First-principles data

Experimentally, Si (Ia-3) has a volume of 18.26 Å³/atom (diffraction). Calculations on Si (Ia-3) with PBE yield a V/N of 18.5 A^3/atom. With RPBE+D3, we obtain for an isolated sheet of BiCl4Li an ionization energy of 7.50 eV. Calculations on SSeW (P-6m2) with r2SCAN yield a m_h* (harmonic average over directions) of 0.667 mₑ. Calculations on AuCuO4 (Amm2) with MACE-MPA-0 (machine-learned potential) (remark: doubtful: it relaxed to a cell whose proportions differ from the given one's by over 8%) yield a lowest zone-center optical phonon frequency (negative if imaginary) of 15.24 cm⁻¹.